DFT results

We ran r2SCAN on V substituting for Ru in Ru2Al3 (space group I4/mmm) (1 in 10) and found that its lattice constant a is 3.082 Å, its lattice constant c is 14.39 Å, its mean distance from the doped site to its 14 nearest neighbours is 2.809 Å and its change in volume per atom is 1.118 %.
We ran HSE06 on the (100) surface of PdAgO2 (space group C2/m) (11.5 Å film) and found that its ionization potential is 4.71 eV.
We ran PBEsol on Ca3Al2Ge4(110) surface (space group No. 12) (d_slab = 7.7 Å) and found that its surface energy is 0.89 J/m².
When Fe2MnGeN(100) surface (space group No. 140) (d_slab = 5.1 Å) is calculated with vdW-DF2 (remark: not the ground state; doubtful: it includes the strain energy of another functional's geometry), the surface energy is 0.85 J/m².
When Sc2RuSn(110) surface (space group No. 123) (d_slab = 6.8 Å) is calculated with r2SCAN, the mean distance to the nearest neighbour is 2.821 Å, the distance between the film's outermost nuclei is 4.939 Å and the shortest distance between two atoms is 2.616 Å.
We ran HSE06 on NaGeP(11-20) surface (space group No. 186) (d_slab = 7.2 Å) and found that its computed smallest direct gap is 1.176 eV.
We ran r2SCAN+rVV10 on a neutral Ti vacancy in MnTiF6 (space group Fm-3m) (32-atom cell, from the pure elements) and found that its formation energy is 12.62 eV.
When the (110) surface of TiTaNbIr (space group F-43m) (6.7 Å film) is calculated with SevenNet-0 (machine-learned potential), the surface energy is 2.03 J/m².
When Cs2MgSi (space group No. 63) is calculated with PET-OMat-S (machine-learned potential), the shear modulus (Hill average) is 5.67 GPa, the Young's modulus (Hill average) is 14.36 GPa, the Poisson's ratio (Hill average) is 0.265, the longitudinal speed of sound in a polycrystal is 2.402 km/s, the transverse speed of sound in a polycrystal is 1.358 km/s and the elastic Debye temperature is 128.4 K.
We ran r2SCAN on the neutral Te vacancy in In5Bi2Te (space group No. 42) (32 atoms/cell) and found that its mean outward shift of the defect site's first shell of neighbours is -0.211 Å and its largest shift of a host atom is 0.805 Å.
When Ir2Pd3(10-11) surface (space group No. 166) (d_slab = 9.4 Å) is calculated with r2SCAN, the mean distance to the nearest neighbour is 2.651 Å, the distance between the film's outermost nuclei is 8.864 Å and the shortest distance between two atoms is 2.557 Å.
When Ga3AlAs2Sb2(010) surface (space group No. 8) (d_slab = 10.5 Å) is calculated with HSE06, the computed band gap is 1.14 eV.
When Pb substituting for In in Zr6InAl (space group P4/mmm) (1 in 4) is calculated with BEEF-vdW, the density of states within about 0.4 eV of the Fermi level is 0.989 states/eV per atom.
We ran PET-MAD-S 1.6 (machine-learned potential) on K2NaZnF6 (space group Fm-3m) (remark: without LO-TO splitting) and found that its highest zone-center phonon frequency is 503 cm⁻¹.
We ran HSE06 on an Ag dopant on a Zn site in ZnAl2Se3Te (space group No. 1) (substitution level 1/5) and found that its computed widest gap near the Fermi level is 2.193 eV, its computed gap between filled and empty levels is 0.482 eV, its net spin moment of the cell is 1 μB and its largest spin moment on one atom is 0.336 μB.
We ran HSE06 on In5AsP3Sb (space group No. 1) (remark: doubtful: it includes the strain energy of another functional's geometry) and found that its energy of mixing from In5As4Sb and In5P4Sb in the I-4 structure is 1.174 meV/atom.
In the lab, MgZn2O3 (alloy, P63mc) shows a band gap of 3.99 eV (film, optical transmission). We ran SOGGA11-X on a Mn dopant on a Zn site (site 3 of 4) in MgZn2O3 (space group No. 38) (substitution level 1/8) (remark: doubtful) and found that its computed widest gap near the Fermi level is 3.939 eV.
We ran LDA on ordered HgSe0.2Te0.8 (space group No. 82) (remark: doubtful: it includes the strain energy of another functional's geometry) and found that its formation energy is -0.14 eV per atom.
We ran LDA on the (10-10) surface of WPt3 (space group P63/mmc) (9.5 Å film) (remark: doubtful: it includes the strain energy of another functional's geometry) and found that its surface energy is 2.48 J/m².
Experimentally, undoped ZnSe (wurtzite, P63mc) has a band gap of 2.8 eV. We ran HSE06 on a Ge dopant on a Se site in hexagonal ZnSe (substitution level 1/18) and found that its computed widest gap near the Fermi level is 0.726 eV, its computed gap between filled and empty levels is 0.726 eV, its net spin moment of the cell is 2 μB and its largest spin moment on one atom is 0.480 μB.
We ran PBEsol on BaSr2Cu(11-20) surface (space group No. 166) (d_slab = 10.9 Å) and found that its work function is 2.57 eV.
We ran r2SCAN+SOC on Ba2CN2Br2(010) surface (space group No. 12) (d_slab = 9.2 Å) and found that its surface energy is 0.35 J/m².
When the (10-10) surface of wurtzite BP (space group P63mc) (8.3 Å film) is calculated with r2SCAN, the ionization potential is 5.30 eV.
When the (11-20) surface of Sc4RhAu2Ag (space group R-3m) (7.1 Å film) is calculated with HSE06 (remark: doubtful: it includes the strain energy of another functional's geometry), the surface energy is 1.21 J/m².
We ran HSE06 on ZrZn3 (space group No. 221) and found that its density of states within about 0.4 eV of the Fermi level is 0.532 states/eV per atom.
When a neutral Mg vacancy in MgNbPd6 (space group P4/mmm) (32-atom cell, from the pure elements) is calculated with BEEF-vdW (remark: doubtful: it includes the strain energy of another functional's geometry), the formation energy is 2.99 eV.
When Li3CuCl4(11-20) surface (space group No. 160) (d_slab = 9.5 Å) is calculated with PBEsol, the electron affinity is 2.61 eV.
We ran N12 on Sr3IrC3P2N (space group No. 6) and found that its volume is 21.1 Å³ per atom.
When ZrTe3 (space group P21/m) is calculated with LDA, the density of states within about 0.2 eV of the Fermi level is 0.301 states/eV per atom.
We ran r2SCAN on Ni3Au2CuSn6(11-20) surface (space group No. 162) (d_slab = 3.5 Å) and found that its mean distance to the nearest neighbour is 2.577 Å, its distance between the film's outermost nuclei is 3.009 Å and its shortest distance between two atoms is 2.547 Å.
When a neutral H interstitial in PdCu3 (space group P63/mmc) (24-atom cell, Pd-rich) is calculated with HSE06 (remark: doubtful: it includes the strain energy of another functional's geometry), the formation energy is 0.20 eV.
We ran PBEsol on a Cu dopant on an Al site in Co2AlSi2 (space group No. 164) (substitution level 1/6) and found that its density of states within about 0.4 eV of the Fermi level is 0.391 states/eV per atom.